Calculated properties

We ran optPBE-vdW on HfMoS3Te in P3m1, No. 156 and found that its electronic density of states near the Fermi level (within about 0.2 eV) is 0.333 states/eV per atom. When osmium tetraphosphide in C222_1, No. 20 is calculated with LDA+U, the bulk modulus K is 180 GPa. When TaMoSi2 in Pmm2, No. 25 is calculated with PET-MAD-S 1.6 (machine-learned potential) (remark: doubtful: it relaxed to a cell whose proportions differ from the given one's by over 8%), the wavenumber of the lowest-lying optical phonon at the Brillouin zone centre (negative if imaginary) is 140.3 cm⁻¹. We ran DFT-r2SCAN on RhAg in Pm-3m, No. 221 and found that its electronic density of states near the Fermi level (within about 0.2 eV) is 0.907 states/eV per atom, its average Fermi velocity is 4.144 10⁵ m/s, its DOS spin polarization near EF is -78.38 % and its maximum local spin moment is 1.078 μ_B. When L10 NiFe in P4/mmm, No. 123 (+1.5% uniaxial strain along [100]) is calculated with TPSS, the mean atomic volume is 11.0 A^3/atom. In experiments on unstrained NiFe (P4/mmm), the volume is 11.49 Å³/atom (diffraction). When LaYPt2 in Amm2, No. 38 is calculated with DFT-HSE06, the bulk modulus K is 96 GPa. When LiNO2 in Imm2, No. 44 is calculated with PBEsol+D3(BJ), the theoretical min. direct gap is 2.060 eV. We ran DFT-r2SCAN on PtBiTe in Pmn21 (+2.4% uniaxial strain along [001], other dimensions held) (remark: without LO-TO splitting) and found that its ω_max(Γ) is 147 cm⁻¹. When Nb2VCN2 in Cm is calculated with DFT-PBEsol, the mean atomic volume is 10.1 A^3/atom. We ran MACE-MPA-0 (machine-learned potential) on ZrMoNi2Ge4 in P4mm, No. 99 and found that its enthalpy of formation is -0.34 eV/atom. When Zr2NbCo2 in Immm, No. 71 (+2.4% biaxial strain in the (001) plane) is calculated with OFR2, the theoretical band-gap energy is 0.00 eV. When copper indium ditelluride in R3m, No. 160 is calculated with DFT-PBEsol (remark: without LO-TO splitting), the ω_max(Γ) is 188 cm⁻¹. When CsRbSe in F-43m is calculated with DFT-PBEsol, the Voigt–Reuss–Hill shear modulus is 5.73 GPa, the VRH Young's modulus is 15.19 GPa, the elastic stiffness coefficient c11 is 24.63 GPa, the elastic stiffness coefficient c12 is 9.39 GPa and the elastic stiffness coefficient c44 is 4.73 GPa. When RbCl2F in P4/mmm, No. 123 (+1% uniaxial strain along [100]) is calculated with DFT (LDA), the total energy per atom referenced to zero strain is 0.078 meV per atom and the longitudinal stress in uniaxial tension (+) or compression (−) is 0.260 GPa. When Cd2SnPbPAs3 in P1, No. 1 is calculated with DFT-r2SCAN (remark: without LO-TO splitting), the ω_max(Γ) is 309 cm⁻¹. When Li6BiSb in P4/mmm is calculated with MACE-MPA-0 (machine-learned potential), the mixing energy relative to Li3Sb and Li3Bi in the Fm-3m structure is 2.696 meV per atom. We ran GAM on B20 ruthenium monosilicide (-1% biaxial strain in the (111) plane) and found that its total energy per atom referenced to zero strain is 4.825 meV per atom and its average of the two in-plane principal stresses (tension taken as positive) is -5.689 GPa. When Mo2Al in P6_3/mmc, No. 194 is calculated with DFT-r2SCAN, the electronic density of states near the Fermi level (within about 0.2 eV) is 0.755 states/eV per atom, the ħω_p (directional average) is 5.004 eV, the bare in-plane plasma frequency ωp,ab is 4.993 eV, the Drude ħω_p (c-axis component) is 5.028 eV, the (ρλ)_avg over directions is 9.186 10⁻¹⁶ Ω m² and the (ρλ)_ab is 8.775 10⁻¹⁶ Ω m². When 6H-cadmium diiodide in P3m1, No. 156 is calculated with HSE06+D3(BJ) (remark: without LO-TO splitting), the ω_max(Γ) is 155 cm⁻¹. When Ti4NiZn in P4/mmm, No. 123 is calculated with DFT-PBEsol, the electron-phonon resistivity at 300 K is 47.0 uOhm cm. When MnFe2 in Cmcm, No. 63 is calculated with MEAM (force field), the mean atomic volume is 12.0 A^3/atom. When ordered BaMgSe0.5S1.5 in Pmm2, No. 25 (+1% uniaxial strain along [001]) is calculated with DFT-PBEsol, the total energy per atom referenced to zero strain is 0.639 meV per atom and the longitudinal stress in uniaxial tension (+) or compression (−) is 0.800 GPa. We ran DFT-PBEsol on ZrNi5 in Cmmm, No. 65 (on the lattice of TiNi5) and found that its wavenumber of the lowest-lying optical phonon at the Brillouin zone centre (negative if imaginary) is 165.9 cm⁻¹. We ran DFT-PBEsol on In2AlN3 in Fmm2, No. 42 and found that its enthalpy of formation is -0.17 eV/atom.